RbGdTe4 (P4/nbm): theory against experiment

Volume
- calculated, SevenNet-0 (machine-learned potential): 36.99 Å³/atom
- calculated, r2SCAN+rVV10: 35.36 Å³/atom
- calculated, GGA-PBE: 36.81 Å³/atom
- calculated, r²SCAN: 36.38 Å³/atom
- calculated, GGA-PBEsol: 34.59 Å³/atom
- measured: 35.29 Å³/atom (diffraction)

Lattice constant a
- calculated, GGA-PBEsol: 6.753 Å
- measured: 6.859 Å (diffraction)

Lattice constant c
- calculated, GGA-PBEsol: 9.096 Å
- measured: 9.001 Å (diffraction)